Simulation summary

Formula, Space group, Case, Method, Remark, Result, measured
RuOsTe4, "P2/m, monoclinic", -, SG4, -, electron band mass 0.68 m_e, -
Sn5Ge7, "P2, monoclinic", "point defect P_Ge (site 4 of 4), substituted fraction x = 1/14", HSE06, doubtful: it includes the strain energy of another functional's geometry, ΔE_sub 0.49 eV, -
Y5Ir3, "Cc, monoclinic", "point defect Lu_Y (5-fold site), substituted fraction x = 1/20", HSE06, -, density of states N(E) averaged over approximately EF ± 0.4 eV 0.542 states/eV per atom, -
MgNbRuAl, "F-43m, cubic", -, PET-MAD-S 1.6 (machine-learned potential), -, bulk elastic modulus 156 GPa, -
ordered In0.25Ga0.75N, "P-4m2, tetragonal", "neutral point defect Va_In, 32-atom cell, chemical potentials of the pure elements", r2SCAN+D3(BJ), -, formation enthalpy 5.97 eV, -
Sr2MoO5, C2/m, "Ta substituting for Mo, 1 in 4", r2SCAN, -, cell parameter a 12.69 Å; lattice constant b 6.195 Å; lattice parameter c 7.156 Å; avg. dopant–NN distance (4 neighbors) 1.856 Å; per-atom volume change ΔV/V0 -0.344 %, -
Pd2AgSn2, P-3m1, "(10-10) surface, 7.8 Å film", MS-B86bl, doubtful: it includes the strain energy of another functional's geometry, γ_surf 1.15 J m-2, -
2Ha-TaSe2, -, -, LDA, -, density of states N(E) averaged over approximately EF ± 0.4 eV 0.683 states/eV per atom, -
low-pressure Mg3BN3, -, "point defect Ta_Mg (3-fold site), substituted fraction x = 1/24", r2SCAN, -, ΔE_sub 2.73 eV, -
B3PAsSb, Cm, "(010) surface, 3.4 Å film", LDA, -, ionization potential (IP) 5.53 eV, -
Ti2AgCu3, "P3m1, trigonal", -, LDA, -, density of states N(E) averaged over approximately EF ± 0.2 eV 0.828 states/eV per atom, -
Cs2RbFeF6, "Fm-3m, cubic", "point defect Cd_Fe, substituted fraction x = 1/4", r2SCAN, "doubtful: the moment doesn't fit the electron count, so bands are partly filled on this k-mesh", total spin moment ms of the cell 14.11 Bohr magnetons; largest single-site spin moment (m_max) 4.037 Bohr magnetons, -
Zr5FePt2, "Pbam, orthorhombic", -, LDA, doubtful: it includes the strain energy of another functional's geometry, formation energy from the elements -0.59 eV per atom, -
(100)-oriented CoAl3 surface, "P42/mnm, tetragonal", thickness t = 6.2 Å, PBEsol, -, γ_surf 2.09 J m-2, -
(100)-oriented Co8Pt3 surface, "C2/m, monoclinic", thickness t = 7.8 Å, r2SCAN+rVV10, doubtful: it includes the strain energy of another functional's geometry, γ_surf 2.77 J m-2, -
(10-10)-oriented BaCa3Pd surface, "P63/mmc, hexagonal", thickness t = 21.1 Å, HSE06, doubtful: it includes the strain energy of another functional's geometry, γ_surf 0.37 J m-2, -
Co2AlSi2, P-3m1, "Ge substituting for Co, 1 in 12", AM05, -, density of states N(E) averaged over approximately EF ± 0.4 eV 0.249 states/eV per atom, -
Co2N, -, "(100) film, about 8 Å thick, with Ir for the outermost Co", HSE06, -, calculated electronic band gap 0.00 eV, -
V3Mo3Si2, R32, -, PBEsol, -, density of states N(E) averaged over approximately EF ± 0.4 eV 0.505 states/eV per atom, -
BaGeAs, -, "(11-20) slab, ~9 Å thick, outermost As replaced by P", HSE06, -, density of states N(E) averaged over approximately EF ± 0.2 eV 0.296 states/eV per atom, -
YbCuSb, "P63/mmc, hexagonal", "neutral point defect Va_Yb, periodic cell with 24 atoms", PBEsol, doubtful, density of states N(E) averaged over approximately EF ± 0.4 eV 4.562 states/eV per atom, -
Si4CGe3, "P3m1, trigonal", "point defect Sn_C, substituted fraction x = 1/4", r2SCAN, -, density of states N(E) averaged over approximately EF ± 0.4 eV 0.142 states/eV per atom, -
Rb6BiAsS8, "P-43m, cubic", -, PBEsol, -, volume per atom 31.3 Å^3/atom, -
SrLaSi3, Cmcm, "(100) surface, 9.0 Å film", r2SCAN, -, γ_surf 1.10 J m-2, -
CaPd6In6, C2/m, "neutral In-on-Pd antisite (site 1 of 2), 26-atom cell, from the pure elements", HSE06, doubtful: it includes the strain energy of another functional's geometry, formation enthalpy 0.79 eV, -
InSnCrF6, P3, -, vdW-DF, -, formation energy from the elements -2.55 eV per atom, -
(100)-oriented NpAs2 surface, "P4/nmm, tetragonal", thickness t = 5.9 Å, r2SCAN, doubtful: it includes the strain energy of another functional's geometry, γ_surf 1.27 J m-2, -
T-YNbO4, -, -, HSE06, -, calculated largest gap near EF 5.575 eV; calculated HOMO-LUMO energy gap ΔEHL 5.575 eV, "YNbO4 (C2/c): band gap = 4.1 eV (powder, absorption edge and luminescence excitation)"
PdNi5, "P-62m, hexagonal", "point defect Ag_Ni (next to 9 Ni and 3 Pd), substituted fraction x = 1/30", r2SCAN, -, cell parameter a 4.382 Å; lattice parameter c 4.179 Å; avg. dopant–NN distance (12 neighbors) 2.592 Å; per-atom volume change ΔV/V0 1.792 %, -
Zr3Fe2Au, -, "(101) slab, thickness t ≈ 9 Å (ordered-cell indices), Co substitution at the outermost Fe sites", HSE06, -, density of states N(E) averaged over approximately EF ± 0.2 eV 0.540 states/eV per atom; spin polarisation in the vicinity of the Fermi level 9.76 %; largest single-site spin moment (m_max) 2.522 Bohr magnetons, -
ordered In0.5Ga0.5Te, -, "point defect Ni_In in a sheet, substituted fraction x = 1/9", PET-OMat-S (machine-learned potential), -, ΔE_sub 1.65 eV, -
SrTiPt2Al, "I-4m2, tetragonal", "point defect Sn_Al, substituted fraction x = 1/5", PET-MAD-S 1.6 (machine-learned potential), -, ΔE_sub 0.59 eV, -